DFT results

| compound | symmetry | case | experiment | functional | remark | result |
|---|---|---|---|---|---|---|
| ordered Ge0.25Si0.75O2 | C2/m | - | - | GLLB-SC | - | orientationally averaged effective hole mass (harmonic average) 1.319 m_e |
| β-Pd3Mg | Pm-3m | - | - | DFT (PBE) | - | bulk modulus B0 130 GPa |
| W2Mo2Se7Te | Cm | +1.5% biaxial strain in the (100) plane | - | r2SCAN+rVV10 | - | mean atomic volume 21.8 Å³/atom |
| TiHfPbSrO6 | Pmmm | +3% (001) biaxial strain, out-of-plane dimension fixed | - | DFT (PBEsol) | - | electron effective mass 0.75 m_e |
| zinc-blende GaN | - | +0.8% strain applied along the [001] axis | unstrained GaN (P63mc): volume = 11.52 Å³/atom (diffraction) | DFT (PBE) | - | mean atomic volume 11.8 Å³/atom |
| Li2Sc | I4/mmm | - | - | DFT (r2SCAN) | - | density of electronic states g(E) within roughly 0.2 eV on either side of the Fermi level 0.744 states/eV per atom; average vF 3.189 10⁵ m/s |
| ordered Hg0.25Zn0.75Te | P3m1 | - | - | PBE+D3 | - | mean atomic volume 30.5 Å³/atom |
| Pb2AlNbO6 | P4/mmm | - | - | PBE0@PBE | - | calculated VBM–CBM gap 2.99 eV |
| ScH2F | P4/mmm | - | - | DFT (PBE) | - | bulk modulus B0 56 GPa |
| GeBiSbSe4 | I-4m2 | - | - | PET-OMAD-S (machine-learned potential) | - | mean atomic volume 25.9 Å³/atom |
| scheelite NbLaO4 | - | +1.5% (001) biaxial strain, out-of-plane dimension fixed | - | PET-MAD-S 1.6+D3(BJ) (machine-learned potential) | - | E(ε) − E(0) 5.552 meV/atom; average in-plane stress (tensile positive) 4.127 GPa |
| PtCr3 | P63/mmc | - | PtCr3 (Pm-3n): volume = 13.03 Å³/atom (diffraction) | DFT (PBEsol) | - | mean atomic volume 12.3 Å³/atom |
| Ba3ZrSn2O9 | P-3m1 | - | - | MACE-MPA-0 (machine-learned potential) | - | C44 84.01 GPa |
| Co7Zr4Ge6 | Im-3m | - | - | DFT (r2SCAN) | - | density of electronic states g(E) within roughly 0.4 eV on either side of the Fermi level 0.462 states/eV per atom |
| Ga2Sc2YN5 | Imm2 | +1.6% strain applied along the [001] axis | - | DFT (r2SCAN) | - | orientationally averaged effective hole mass (harmonic average) 0.489 m_e; E(ε) − E(0) 2.478 meV/atom; uniaxial stress (tension positive) 3.812 GPa |
| SnCdO3 | R32 | +1.5% strain applied along the [1-100] axis | - | DFT (PBEsol) | doubtful | orientationally averaged effective hole mass (harmonic average) 1.629 m_e |
| BiGa | Fm-3m | - | - | DFT (PBE) | - | density of electronic states g(E) within roughly 0.2 eV on either side of the Fermi level 0.605 states/eV per atom; average vF 12.39 10⁵ m/s |
| Nb2TaN3 | P-6m2 | - | - | rSCAN | - | density of electronic states g(E) within roughly 0.2 eV on either side of the Fermi level 0.072 states/eV per atom |
| HfTi2SrO6 | R32 | under 6 GPa pressure | - | DFT (PBE) | - | mean atomic volume 11.5 Å³/atom |
| Sn6Ni6Nd | Cmcm | - | - | DFT (PBE) | - | formation energy per atom -0.29 eV per atom |
| NaKSb2O6 | R3 | - | - | SevenNet-0 (machine-learned potential) | without LO-TO splitting | highest phonon wavenumber at q = 0 (without LO–TO splitting) 620 cm⁻¹ |
| 3C-SiC | F-43m | - | - | DFT (PBE) | - | relative energy E_rel (reference: R3m structure) 0.49 meV/atom |
| BiSb | Fm-3m | - | - | MS2 | - | formation energy per atom 0.02 eV per atom |
| ordered AlP0.5As0.5 | P3m1 | - | - | SevenNet-0 (machine-learned potential) | - | mean atomic volume 22.1 Å³/atom |
| ZrSSe | P3m1 | - | - | PET-OMat-S+D3(BJ) (machine-learned potential) | - | Voigt–Reuss–Hill shear modulus 27.09 GPa; VRH Young's modulus 66.41 GPa; C11 122.0 GPa; C12 29.66 GPa; C13 13.06 GPa; C33 48.86 GPa |
| Chevrel-phase Mo6LiSe8 | - | +1% strain applied along the [1-100] axis | - | PET-OMat-S (machine-learned potential) | - | mean atomic volume 21.1 Å³/atom |
| B5N2P3 | Imm2 | +3% (010) biaxial strain, out-of-plane dimension fixed | - | DFT (PBE) | - | calculated minimum vertical band gap 0.854 eV |
| B2 IrAl | Pm-3m | at 1.5 GPa | - | DFT (r2SCAN) | doubtful | density of electronic states g(E) within roughly 0.2 eV on either side of the Fermi level 0.228 states/eV per atom |
| Mg6ZnO7 | R-3m | -1% uniaxial strain along [11-20] | - | MS2 | - | calculated minimum vertical band gap 3.774 eV |
| Zr4CrC2N3 | I4/mmm | - | - | DFT (r2SCAN) | - | mean atomic volume 12.0 Å³/atom |
| AgMn3O4 | R-3c | - | - | PBE+U | - | net magnetic moment μ 0.00 μ_B/atom |
| Zn4CdSeTe4 | R-3m | - | - | r2SCAN+D3(BJ) | doubtful | density of electronic states g(E) within roughly 0.2 eV on either side of the Fermi level 0.330 states/eV per atom |